GeO₂ [C2/m]; hybrid DFT (HSE06); calculated energy band gap 3.79 eV; vs observed: GeO2 (rutile, P42/mnm): band gap = 4.68 eV (10 K, optical absorption)